DFT results

Ni3Bi2S2 [R-3m] by r²SCAN -> volume 18.0 Å³/atom [measured: Ni3Bi2S2 (C2/m): volume = 18.28 Å³/atom (diffraction)]